Calculations on C18H18Br2N2O2 (No. 2) (at 2 GPa) with r2SCAN+D3(BJ)-ATM yield a volume of 9 Å³ per atom. Measurements on C18H18Br2N2O2 (P-1) at ambient pressure find a volume of 10.70 Å³/atom (296 K, diffraction).

Calculations on As3Ca3Mg6NSb2 (No. 157) with TPSS (remark: doubtful: it includes the strain energy of another functional's geometry) yield a formation energy of -0.9 eV per atom.